Computed values

r2SCAN+D3(BJ) gives trigonal W₂MoS₂Se₂Te₂ (P3m1, No. 156) (+1.5% biaxial strain in the (0001) plane) an average volume per atom of 22 Å^3/atom.
DFT-PBEsol gives Mn2FeCoC4 (I-4) (-1.2% uniaxial strain along [001]) a mean strain normal to the load axis of 0.478 %.
DFT-r2SCAN gives trigonal TaNbFe₄ (P3̄m1, No. 164) an average volume per atom of 14 Å^3/atom.
DFT-HSE06 predicts that orthorhombic NaAcPb₂S₄ (F222, No. 22) has a ΔE vs. I4/mmm order of 21.38 meV per atom.
DFT-PBEsol gives tetragonal Mn₃Ir (I4/mmm, No. 139) a net spin moment of 0.3 μ_B/atom.
r2SCAN+D3(BJ) predicts that triclinic C₄N₅Se₃ (P1̄, No. 2) (-2% biaxial strain in the (001) plane) has an energy relative to the unstrained structure of 2.058 meV per atom and an average of the two in-plane principal stresses (tension taken as positive) of -1.251 GPa.
DFT-PBEsol predicts that rhombohedral Ni₂Co₄Pd (R3m, No. 160) (remark: doubtful: the average over energy may be far from the value at the Fermi level itself, and can even change the other way) has a near-Fermi-level density of states (DOS, window half-width ≈ 0.2 eV) of 1.177 states/eV per atom.
vdW-DF gives trigonal HfSn₂SSe₅ (P3m1, No. 156) (remark: doubtful: it includes the strain energy of another functional's geometry) an E_form of -0.7 eV atom⁻¹.
DFT-r2SCAN predicts that delafossite AgInO₂ (+2.4% shear strain between [11-20] and [0001]) has an energy relative to the unstrained structure of 0.294 meV per atom and a shear stress σ_s of 0.230 GPa.
r2SCAN+D3(BJ) predicts that monoclinic Hf₂Ti₂SnS₁₀ (C2/m, No. 12) (+2.4% biaxial strain in the (100) plane) has a calculated electronic band gap of 0.7 eV.
DFT-PBEsol gives hexagonal La₃CoInS₇ (P6₃, No. 173) (spins alternating (0001) planes) (remark: doubtful: the cells may differ in a second way, such as a distortion that only some of them made, so their differences needn't come from the stated change) an energy relative to the ferromagnetically initialized state of -19.67 meV per Co atom.
AM05 predicts that tetragonal Li₂CAs₂ (I4/mmm, No. 139) (remark: doubtful) has a m_e* of 0.23 m₀.
PET-MAD-S 1.6+D3(BJ) (machine-learned potential) gives rhombohedral Al₇P₂As₃Sb₂ (R3m, No. 160) an elastic stiffness coefficient c44 of 33.55 GPa, a ν_VRH of 0.266, an empirically predicted hardness H_V of 5.586 GPa, an aggregate compressional wave velocity V_P of 5.667 km s⁻¹, a polycrystalline shear wave velocity of 3.201 km s⁻¹ and a θ_D from elastic constants of 369.4 K.
As measured, Sb2S2Se (alloy, Pnma) has a band gap of 1.42 eV (film, optical transmission). HSE06+D3 gives rhombohedral Sb₂S₂Se (R3̄m, No. 166) a calculated minimum direct band gap of 1.036 eV, a Voigt–Reuss–Hill shear modulus of 16.90 GPa, a Young's modulus (Voigt–Reuss–Hill average) of 42.29 GPa, an elastic stiffness coefficient c11 of 90.79 GPa, an elastic stiffness coefficient c12 of 30.00 GPa and an elastic stiffness coefficient c13 of 11.25 GPa.
DFT-r2SCAN gives rhombohedral NiCu₄Al₂ (R3̄m, No. 166) (+2.4% uniaxial strain along [11-20], other dimensions held) a near-Fermi-level density of states (DOS, window half-width ≈ 0.2 eV) of 0.357 states/eV per atom, an energy relative to the unstrained structure of 4.382 meV per atom and a longitudinal stress in uniaxial tension (+) or compression (−) of 4.775 GPa.
As measured, ZrGe2 (Cmcm) has a volume of 17.78 Å³/atom (diffraction). CHGNet 0.3.0 (machine-learned potential) gives ZrGe2 (P6222) an average volume per atom of 19 Å^3/atom.
DFT-PBEsol predicts that rhombohedral SrAlB₂O₆ (R3̄, No. 148) (at 8 GPa) has a near-Fermi-level density of states (DOS, window half-width ≈ 0.2 eV) of 0.892 states/eV per atom.
AM05 gives monoclinic Cu₂ZnSiSSe₃ (Cc, No. 9) (remark: doubtful: it includes the strain energy of another functional's geometry) an E_form of -0.3 eV atom⁻¹.
DFT-PBEsol predicts that TiSi3C4 (Amm2) has an average volume per atom of 11 Å^3/atom.
PET-OMAD-S+D3(BJ) (machine-learned potential) gives monoclinic C₁₂H₄Br₄O₂ (P2₁/c, No. 14) (remark: without LO-TO splitting) a highest optical phonon frequency at Γ of 3084 cm^-1.
GAM predicts that Sc2SbS (R-3m) (remark: without LO-TO splitting) has a highest optical phonon frequency at Γ of 277 cm^-1.
AM05 gives NiAs-type VS (P6₃/mmc, No. 194) (at 5 GPa) a near-Fermi-level density of states (DOS, window half-width ≈ 0.2 eV) of 0.674 states/eV per atom and a mean carrier speed at the Fermi energy of 3.975 10⁵ m/s.
rev-vdW-DF2 predicts that trigonal FeMgSe (P3̄m1, No. 164) has a near-Fermi-level density of states (DOS, window half-width ≈ 0.2 eV) of 0.765 states/eV per atom, a spin polarization near the Fermi level of -66.81 % and a max. atomic spin moment m_s of 2.150 Bohr magnetons.
DFT-r2SCAN predicts that tetragonal Mg₄ZnGa (P4/mmm, No. 123) (+3% uniaxial strain along [100], other dimensions held) has a near-Fermi-level density of states (DOS, window half-width ≈ 0.2 eV) of 0.344 states/eV per atom and a longitudinal stress in uniaxial tension (+) or compression (−) of 2.243 GPa.